Simulation summary

Within DFT (LDA), Au$_{6}$Sb$_{3}$Te$_{2}$Se (Cm, No. 8) (remark: doubtful: it includes the strain energy of another functional's geometry) is found to have a ΔH$_{f}$ of -0.05 eV/atom.
Within PET-MAD-S 1.6 (machine-learned potential), Y2GaSi2 (Immm) is found to have an atomic volume of 20.4 A^3/atom.
MgNb$_{2}$Ni$_{3}$ (P4/mmm, No. 123) was studied in HSEsol (remark: without LO-TO splitting), where its highest optical phonon frequency at Γ equals 294 cm⁻¹.
Ba$_{2}$AuAgAs$_{2}$ (Amm2, No. 38) was studied in optB86b-vdW, where its calculated band-gap energy equals 0.00 eV.
Within DFT (PBEsol), AuAg$_{4}$In$_{3}$ (P$\bar{6}$m2, No. 187) is found to have a ΔH$_{f}$ of 0.05 eV/atom.
CsK$_{2}$AsO$_{4}$ (I$\bar{4}$2m, No. 121) (at 10 GPa) was studied in r2SCAN+D4, where its min. optical phonon freq. at Γ (imag. as negative) equals 36.52 cm⁻¹, its mean high-frequency relative permittivity equals 2.786, its static refractive index n(0) averaged over directions equals 1.669 and its birefringence Δn (n$_{e}$ − n$_{o}$) equals -0.007.
Within PET-OMat-S (machine-learned potential), β-Si$_{3}$N$_{4}$ (+2% uniaxial strain along [0001]) is found to have an atomic volume of 10.7 A^3/atom. Measurements on unstrained Si3N4 (P63/m) find a volume of 10.39 Å³/atom (150 K, diffraction).
Within DD-r2SCANH, GaAlSb$_{2}$ (Pmm2, No. 25) is found to have a calculated band-gap energy of 1.27 eV.
Within DFT (r2SCAN), LaLu$_{2}$Cu (P4mm, No. 99) is found to have a mean density of states in a window of roughly ±0.2 eV centred on E$_{F}$ of 1.386 states/eV per atom and a ⟨v$_{F}$⟩ of 2.455 10⁵ m/s.
SrMgAu2Sn (I-4m2) was studied in hybrid DFT (HSE06), where its atomic volume equals 24.5 A^3/atom.
BSi2Bi (I-42d) was studied in DFT (PBEsol), where its min. optical phonon freq. at Γ (imag. as negative) equals 75.59 cm⁻¹.
Within SevenNet-0 (machine-learned potential), PbRuTeO6 (P312) (-2% biaxial strain in the (0001) plane) is found to have a min. optical phonon freq. at Γ (imag. as negative) of 71.14 cm⁻¹.
Within r2SCAN+D3(BJ), BiSb$_{3}$P$_{4}$S$_{4}$ (P1, No. 1) (remark: without LO-TO splitting) is found to have a highest optical phonon frequency at Γ of 471 cm⁻¹.
IrRhPt10 (I4/mmm) (at 4.5 GPa) was studied in DFT (r2SCAN), where its relative change in volume ΔV/V$_{0}$ equals -1.536 %.
Cs$_{2}$Sn$_{2}$Br$_{5}$Cl (Pmc2$_{1}$, No. 26) was studied in hybrid DFT (HSE06), where its ΔH$_{f}$ equals -1.36 eV/atom.
Within DFT (PBEsol), Nb2CdCl6 (C2/m) (remark: doubtful: it includes the strain energy of another functional's geometry) is found to have a ΔH$_{f}$ of -1.18 eV/atom.
CuAsTe (Pnma, No. 62) was studied in BEEF-vdW, where its mean density of states in a window of roughly ±0.4 eV centred on E$_{F}$ equals 0.222 states/eV per atom.
HgHfI6 (R-3) was studied in SevenNet-0+D3(BJ) (machine-learned potential), where its bulk modulus B$_{0}$ equals 23 GPa.
Within DFT (LDA), Nb$_{2}$PtAl$_{3}$ (Cmmm, No. 65) is found to have a mean density of states in a window of roughly ±0.2 eV centred on E$_{F}$ of 0.313 states/eV per atom.
ScGaAlN3 (P3m1) was studied in DFT (PBEsol), where its ΔH$_{f}$ equals -1.17 eV/atom.
rock-salt GaTe (-3% uniaxial strain along [111]) was studied in revTPSS, where its atomic volume equals 24.4 A^3/atom. Experiment gives unstrained GaTe (C2/m) a volume of 29.94 Å³/atom (diffraction).
Within PET-OMat-S (machine-learned potential), LiTaIrIn (F$\bar{4}$3m, No. 216) is found to have a bulk modulus B$_{0}$ of 165 GPa.
PtInSi (F$\bar{4}$3m, No. 216) was studied in DFT (LDA), where its atomic volume equals 18.5 A^3/atom.
Within DFT (LDA), Mg$_{4}$ZnS$_{2}$Se$_{3}$ (Imm2, No. 44) is found to have a calculated band-gap energy of 2.18 eV.
InGa$_{2}$Sb$_{3}$ (Pmm2, No. 25) was studied in PET-MAD-S 1.6 (machine-learned potential), where its Debye temperature (elastic) equals 226.2 K.
Within optB88-vdW, Y$_{3}$AgAl$_{3}$Ge$_{2}$ (P$\bar{6}$2m, No. 189) is found to have an atomic volume of 20.6 A^3/atom.
Within BEEF-vdW, LiYPdSn (F$\bar{4}$3m, No. 216) is found to have a min. optical phonon freq. at Γ (imag. as negative) of 107.5 cm⁻¹.
fergusonite LaNbO$_{4}$ (-0.8% uniaxial strain along [001]) was studied in DFT (PBEsol), where its atomic volume equals 13.5 A^3/atom. Measurements on unstrained LaNbO4 (C2/c) find a volume of 13.85 Å³/atom (diffraction).
ZrAlN$_{2}$ (I4$_{1}$/amd, No. 141) (on the lattice of NbAlN2) was studied in DFT (r2SCAN), where its mean density of states in a window of roughly ±0.2 eV centred on E$_{F}$ equals 0.201 states/eV per atom.
AlBP$_{2}$ (P3m1, No. 156) (+1.5% uniaxial strain along [1-100]) was studied in DFT (PBEsol), where its min. optical phonon freq. at Γ (imag. as negative) equals 118.9 cm⁻¹, its directionally averaged lattice thermal conductivity κ$_{L}$ at 300 K equals 50.24 W/(m K), its phonon thermal conductivity perpendicular to the c-axis at 300 K equals 52.31 W/(m K), its κ$_{L}$ along the c axis at 300 K equals 46.08 W/(m K) and its directionally averaged lattice thermal conductivity at 300 K without isotope scattering equals 50.90 W/(m K).
Within DFT (LDA), Al$_{2}$In$_{2}$N$_{2}$PAs (Pmm2, No. 25) (-1% biaxial strain in the (100) plane) is found to have a mean density of states in a window of roughly ±0.2 eV centred on E$_{F}$ of 0.191 states/eV per atom.
CuPt$_{4}$ (I4/m, No. 87) was studied in r2SCAN+SOC, where its atomic volume equals 14.6 A^3/atom.